{"compound": "Sb2S2Te", "space_group": "I4/mmm, tetragonal", "system": "pressure: 2 GPa", "method": "PET-OMat-S (machine-learned potential)", "remark": "without LO-TO splitting", "highest-frequency Γ mode without LO–TO splitting [1/cm]": 279}
{"compound": "niobium tantalum carbide NbTaC2", "space_group": "P4/mmm, tetragonal", "method": "DFT (PBEsol)", "remark": "without LO-TO splitting", "highest-frequency Γ mode without LO–TO splitting [1/cm]": 626}
{"compound": "magnesium zinc oxide Mg6ZnO7", "space_group": "R-3m, rhombohedral", "system": "biaxial ε_∥ = -2.25%, (10-10) plane", "method": "PET-MAD-S 1.6 (machine-learned potential)", "volume per atom [Å³/atom]": 9.0}
{"compound": "Zn2HfSiO6", "space_group": "R3, rhombohedral", "method": "PBE0@PBE", "calculated band-gap energy [eV]": 6.21}
{"compound": "delafossite ScCuO2", "space_group": "R-3m, rhombohedral", "method": "PBEsol+D3(BJ)-ATM", "conduction-band effective mass [m_0]": 0.62}
{"compound": "CsInCl2", "space_group": "Cmcm", "method": "DFT-LDA", "remark": "doubtful: it includes the strain energy of another functional's geometry", "ΔE_f [eV per atom]": -1.49}
{"compound": "tantalum oxide TaO2", "system": "sheet", "method": "DFT (PBEsol)", "vacuum work function [eV]": 5.19}
{"compound": "GeSSe", "system": "sheet", "method": "DFT (PBEsol)", "remark": "doubtful", "electron affinity [eV]": 5.90}
{"compound": "magnesium tin sulfide MgSnS2", "system": "sheet", "method": "PET-MAD-S 1.6 (machine-learned potential)", "ΔE_f [eV per atom]": -0.85}
{"compound": "Fe", "space_group": "Fm-3m, cubic", "method": "AM05", "remark": "doubtful", "magnetic moment per atom [Bohr magnetons per atom]": 0.35, "measured": "Fe (bcc α): saturation moment per atom 2.2 μB"}
{"compound": "Bi", "space_group": "Pm-3m, cubic", "system": "pressure: 10 GPa", "method": "DFT (PBE)", "unit-cell parameter a [Å]": 3.114, "theoretical density [g/cm³]": 11.49, "mean nearest-neighbour (NN) spacing [Å]": 3.114, "⟨d⟩ from the Bi site to its 6 NNs [Å]": 3.114, "measured": "Bi (trigonal, R-3m) at ambient pressure: density 9.75 g/cm³ (298 K)"}
{"compound": "cubic BaTiO3", "space_group": "Pm-3m", "system": "-2% uniaxial strain along [001]", "method": "rigid-ion Morse (force field)", "volume per atom [Å³/atom]": 12.8, "measured": "unstrained BaTiO3 (Pm-3m): volume 13.61 Å³/atom (diffraction)"}
{"compound": "CsLiH4SO5", "space_group": "Cm, monoclinic", "system": "biaxial ε_∥ = +1.5%, (001) plane", "method": "r²SCAN+rVV10", "remark": "doubtful", "direction-averaged hole mass m_h (harmonic mean) [m_0]": 3.208}
{"compound": "Mo2ReS5Se", "space_group": "P3m1, trigonal", "system": "[1-100]–[0001] shear strain: +1.8%", "method": "PBE+D3(BJ)", "magnetic moment per atom [Bohr magnetons per atom]": 0.06}
{"compound": "scandium aluminum nitride Sc2AlN3", "space_group": "P-3m1, trigonal", "system": "-1.6% uniaxial strain parallel to [0001]", "method": "GW (G0W0@PBE)", "remark": "doubtful: the result may have an error that comes from the set-up or the analysis", "calculated band-gap energy [eV]": 1.34}
{"compound": "intermetallic InGaBi2", "space_group": "P4/mmm, tetragonal", "method": "DFT (PBE)", "calculated band-gap energy [eV]": 0.00}
{"compound": "Ga2NAs", "space_group": "P3m1, trigonal", "system": "pressure: 2 GPa", "method": "optB88-vdW", "DOS within ~0.4 eV of E_F [states/eV per atom]": 0.282}
{"compound": "potassium sodium nickel oxide K3Na3NiO4", "space_group": "P63mc, hexagonal", "method": "r2SCAN meta-GGA", "magnetic moment per atom [Bohr magnetons per atom]": 0.18}
{"compound": "CaAsO3", "space_group": "Fm-3m, cubic", "method": "DFT (PBEsol)", "volume per atom [Å³/atom]": 11.7}
{"compound": "intermetallic NiSn", "space_group": "Pnma, orthorhombic", "system": "uniaxial strain ∥ [001]: -2.25%, transverse dimensions constant", "method": "DFT (PBEsol)", "remark": "without LO-TO splitting", "highest-frequency Γ mode without LO–TO splitting [1/cm]": 232}
{"compound": "In7P5As2", "space_group": "C2, monoclinic", "system": "C2 configuration, 52% heteroatomic pairs", "method": "HSEsol", "calculated band-gap energy [eV]": 0.96}
{"compound": "Ru4GeSi3", "space_group": "R3, rhombohedral", "method": "MACE-MPA-0 (machine-learned potential)", "volume per atom [Å³/atom]": 13.6}
{"compound": "Al5P2As3", "space_group": "R3m", "system": "+1% biaxial strain in the (0001) plane", "method": "r2SCAN meta-GGA", "volume per atom [Å³/atom]": 22.2}
{"compound": "iron cobalt cadmium silicide Fe2Co4CdSi", "space_group": "R-3m, rhombohedral", "method": "DFT (PBEsol)", "ΔE_f [eV per atom]": -0.11}